At the MACE-MPA-0+D3(BJ) (machine-learned potential) level, In₂Ga₂Sb₃As (Cm, #8) ((1,1) superlattice) shows an enthalpy of formation of -0.11 eV atom⁻¹.

According to MACE-MPA-0 (machine-learned potential), Bi₂FeRuO₆ (R3, #146) ((2,2) superlattice) has a volume of 13.1 A^3/atom.

At the PET-OMat-S+D3(BJ) (machine-learned potential) level, CsKSn₂I₆ (P4/mmm, #123) ((2,2) superlattice) shows an enthalpy of formation of -1.17 eV atom⁻¹.

According to GGA-PBE, Na₂Bi₂S₃Se (Imm2, #44) has a lattice parameter a of 5.725 Å, a cell length b of 5.795 Å, a lattice constant c of 11.95 Å, a calculated density of 5.354 g/cc, a mean distance to the closest neighbouring atom of 2.838 Å and a mean bond length at the Bi site for 6-fold coordination of 2.874 Å.

According to DFT-LDA, SnGe3Se2S2 (Pm) has a computed E_gap of 0.71 eV.

At the HSE06@PBE level, NaAgAu2O2 (Cmme) (2 + 2 superlattice) shows a computed E_gap of 2.04 eV.

At the GGA-PBEsol level, SnGeTe₂ (R3m, #160) ((4,4) superlattice) shows a calculated density of 6.484 g/cc, a mean distance to the closest neighbouring atom of 2.957 Å, a lattice parameter a of 4.295 Å, a lattice constant c of 85.91 Å, a mean bond length at the Ge site for 6-fold coordination of 2.994 Å and a mean bond length at the Sn site for 6-fold coordination of 3.132 Å.

At the PET-OMat-S (machine-learned potential) level, MoWGe₂Si₂ (C2/m, #12) ((2,2) superlattice) shows an isotropic shear modulus μ (Hill approximation) of 137.0 GPa, an E_VRH of 328.2 GPa, a polycrystalline Poisson's ratio ν (Hill average) of 0.198, an aggregate compressional wave velocity VP of 6.288 km s⁻¹, a polycrystalline transverse sound velocity of 3.861 km s⁻¹ and an elastic-constant Debye temperature TD of 520.4 K.

According to GGA-PBEsol, Ga₄PAsBiSb (Cm, #8) ((2,2) superlattice) has a volume of 25.6 A^3/atom.

According to GGA-PBEsol, ZnSnSbAs (P4̄, #81) ((2,2) superlattice) has a volume of 28.0 A^3/atom.

At the GGA-PBEsol level, InBN₂ (P3m1, #156) shows a volume of 10.4 A^3/atom.

At the r²SCAN level, Hf2PdZn (P4/mmm) (remark: doubtful: it includes the strain energy of another functional's geometry) shows an enthalpy of formation of -0.41 eV atom⁻¹.

According to GGA-PBEsol, antiperovskite Mn₃GaC (Pm3̄m, #221) has a net magnetic moment μ of 0.78 μB per atom. When Mn3GaC (Pm-3m) is measured, the saturation moment per atom is 0.6622 μB (powder, in a saturating field, 4.2 K, high-field magnetisation).

At the PBE+D3 level, MgCdO₂ (P4̄m2, #115) shows a directionally averaged hole effective mass (harmonic mean) of 0.593 m_0.

At the PET-OMat-S (machine-learned potential) level, ZnCdSeTe (Pmm2, #25) ((1,1) superlattice) shows a volume of 29.7 A^3/atom.

According to PBE+D3(BJ), a 2D form of gallium(II) sulfide (double layer, interlayer rotation 180°, S–S eclipsed across the interface) has a VBM depth below vacuum of 6.03 eV.